{"compound": "trigonal ordered AlAs0.5Sb0.5", "space_group": "P3m1", "method": "MACE-MPA-0 (machine-learned potential)", "remark": "without LO-TO splitting", "highest Γ-point phonon frequency [1/cm]": 334}
{"compound": "trigonal PbHgSe2", "space_group": "P3m1", "method": "LAK", "remark": "doubtful: it includes the strain energy of another functional's geometry", "enthalpy of formation [eV/atom]": -0.3}
{"compound": "tetragonal MnLiAs", "space_group": "P4/nmm", "system": "-0.5% biaxial strain in the (001) plane", "method": "DFT (PBEsol)", "a [Å]": 4.051, "cell length c [Å]": 6.087, "mass density [g/cm³]": 4.547, "mean nearest-neighbour distance [Å]": 2.512, "shortest Mn–neighbor distance in the first coordination shell [Å]": 2.467, "longest Mn bond length in the first coordination shell [Å]": 2.467, "expt.": "unstrained MnLiAs (LiMnP type, P4/nmm): density = 4.02 g/cm³ (measured density); unstrained MnLiAs (P4/nmm): a = 4.263, c = 6.179 Å (neutron powder diffraction)"}
{"compound": "Ni2AsBi", "space_group": "P-6m2", "system": "+1.5% biaxial strain in the (0001) plane", "method": "DFT (PBEsol)", "a [Å]": 3.870, "cell length c [Å]": 5.096, "mass density [g/cm³]": 10.08, "mean nearest-neighbour distance [Å]": 2.466, "shortest As–neighbor distance in the first coordination shell [Å]": 2.526, "longest As bond length in the first coordination shell [Å]": 2.526}
{"compound": "tetragonal hafnium silicate", "space_group": "P4/mmm", "method": "r2SCAN meta-GGA", "mean atomic volume [Å³/atom]": 9, "expt.": "HfSiO4 (I41/amd): volume = 10.73 Å³/atom (diffraction)"}
{"compound": "trigonal PtK2C2", "space_group": "P-3m1", "system": "+1% uniaxial strain along [11-20]", "method": "DFT (PBE)", "remark": "without LO-TO splitting", "highest Γ-point phonon frequency [1/cm]": 1781, "expt.": "unstrained PtK2C2 (P-3m1): highest zone-centre phonon = 1840 cm⁻¹ (powder, Raman)"}
{"compound": "SnC8Si", "space_group": "P1", "system": "P1 order with 80% unlike pairs", "method": "GFN1-xTB (tight binding)", "mean atomic volume [Å³/atom]": 8}
{"compound": "rhombohedral Sn2GeC2", "space_group": "R3m", "method": "MACE-MPA-0 (machine-learned potential)", "remark": "without LO-TO splitting", "highest Γ-point phonon frequency [1/cm]": 658}